In2GaAl3P6 [P31m, no. 157] | DFT-PBE | density: 3.474 g/cm3 | average nearest-neighbor distance: 2.408 Å | cell length a: 6.907 Å | c-axis lattice parameter: 6.552 Å | average distance d_avg from P to the 4 nearest atoms: 2.449 Å
TaCo2Al (110) surface [P4/mmm, no. 123], slab thickness = 9.8 Å | DFT-PBE | density of states N(E) averaged over approximately EF ± 0.2 eV: 0.914 states/eV per atom
molybdenum(IV) telluride (MoTe2) [P2_1/m, no. 11] | PBE+D3(BJ) | average volume per atom: 24.2 Å³ per atom; vs experiment: MoTe2 (P63/mmc): volume 24.96 Å³/atom (diffraction)
Heusler NbRu2Al | vdW-DF-cx (remark: doubtful: it includes the strain energy of another functional's geometry) | formation energy from the elements: -0.61 eV/atom
TaGaP [P-62m, no. 189] | DFT-PBEsol | density of states N(E) averaged over approximately EF ± 0.4 eV: 0.479 states/eV per atom
InGa2P3 (010) surface [Imm2, no. 44], slab thickness = 5.9 Å | DFT-PBE | E_vac − E_VBM: 5.21 eV
TaNbC [P3m1, no. 156] | DFT-PBEsol | density of states N(E) averaged over approximately EF ± 0.4 eV: 0.386 states/eV per atom | Voigt–Reuss–Hill shear modulus: 128.2 GPa | E_Hill: 329.3 GPa | elastic tensor component C11: 465.0 GPa | elastic tensor component C12: 159.0 GPa | elastic tensor component C13: 138.5 GPa
InGaO3 [R-3], (0001) surface, 4.8 Å film | DFT-PBE | E_vac − E_VBM: 5.29 eV
Y2Sc3InN6 [Cm, no. 8] | PET-OMAD-S (machine-learned potential) | Voigt–Reuss–Hill shear modulus: 116.4 GPa | E_Hill: 286.4 GPa | polycrystalline Poisson's ratio ν (Hill average): 0.230 | polycrystalline longitudinal sound velocity: 7.646 km/s | transverse acoustic velocity vT in polycrystalline form: 4.527 km/s | Debye temperature from elastic wave velocities: 644.0 K
lutecium (Lu) [P6_3/mmc, no. 194], (0001) facet, slab thickness = 13.4 Å | r2SCAN+D3(BJ) | density of states N(E) averaged over approximately EF ± 0.2 eV: 2.169 states/eV per atom
RuNiGeSi (010) surface [Pmn2_1, no. 31], slab thickness = 5.5 Å | DFT-PBEsol | theoretical bandgap: 0.00 eV
delafossite CuRhO2 (10-10) surface [R-3m, no. 166], slab thickness = 3.5 Å | SCAN (remark: doubtful: it includes the strain energy of another functional's geometry) | surface energy γ: 1.48 J/m²
magnesium monoxide (MgO) [F-43m, no. 216] | DFT-PBE | theoretical bandgap: 3.48 eV; vs experiment: MgO (rocksalt, Fm-3m): band gap 7.77 eV (300 K)
Zn2SSe [P3m1], P substituting for Se (site 3 of 3), 11.1% P | DFT-r2SCAN | theoretical occupied-unoccupied gap: 0.000 eV
In3AlAs4 [Cm] | DFT (LDA) | average volume per atom: 25.9 Å³ per atom
Ba2CuHgS4 [P4/mmm], Se substituting for S (5-fold site), 1 in 16 | r2SCAN+SOC (remark: doubtful) | density of states N(E) averaged over approximately EF ± 0.4 eV: 0.116 states/eV per atom
tetragonal silver indium disulfide | DFT-PBE | theoretical largest Eg near the Fermi energy: 0.341 eV | theoretical occupied-unoccupied gap: 0.341 eV; vs experiment: band gap 1.87 eV (300 K)
ZrSe2 [P-3m1], under +0.75% of biaxial strain in the (0001) plane | GFN1-xTB (tight binding) | theoretical occupied-unoccupied gap: 0.082 eV
InMnH3 [R3m, no. 160], iron-on-manganese substitution, 25% Fe substitution | DFT (LDA) | density of states N(E) averaged over approximately EF ± 0.4 eV: 0.421 states/eV per atom | spin polarisation in the vicinity of the Fermi level: -23.02 % | net μ_spin per cell: 2.17 μ_B | highest spin moment of any atom: 0.748 μ_B
Pr2InGe2 [P4/mbm, no. 127] | DFT-PBEsol | cell length a: 7.320 Å | c-axis lattice parameter: 4.376 Å | density: 7.675 g/cm3 | average nearest-neighbor distance: 2.798 Å | average distance d_avg from In to the 4 nearest atoms: 2.909 Å; vs experiment: a = 7.532, c = 4.347 Å (X-ray diffraction)
NbWCN [P3m1], (11-20) surface, 5.9 Å film | DFT-PBE | density of states N(E) averaged over approximately EF ± 0.2 eV: 0.632 states/eV per atom
BaCaF4 [R-3m, no. 166] | CHGNet 0.3.0 (machine-learned potential) | average volume per atom: 17.3 Å³ per atom
BaFe2S3 [Cmcm] | DFT-PBEsol | formation energy from the elements: -1.07 eV/atom
Hf3Zr2N5 [C2/m, no. 12], neutral vacant zirconium site, 30-atom host supercell | DFT-r2SCAN | mean outward relaxation of the nearest neighbours around the defect: 0.079 Å | maximum atomic displacement in the host lattice: 0.100 Å